Simulation summary

Crystal, Symmetry, Method, Remark, Pressure derivative of the band gap [meV/GPa], Computed volumetric deformation potential of the energy gap [eV], Computed dE_g^dir/d ln V [eV], K [GPa], experiment
samarium oxide, "Ia3̄, cubic", r²SCAN, 4f levels left out, 25.0, -3.54, -3.82, 142, "bulk modulus 116 GPa (powder, equation of state)"
TaK₃TeSe₃, "R3m, rhombohedral", r²SCAN+rVV10, -, -22.0, 0.40, 0.45, 18.3, -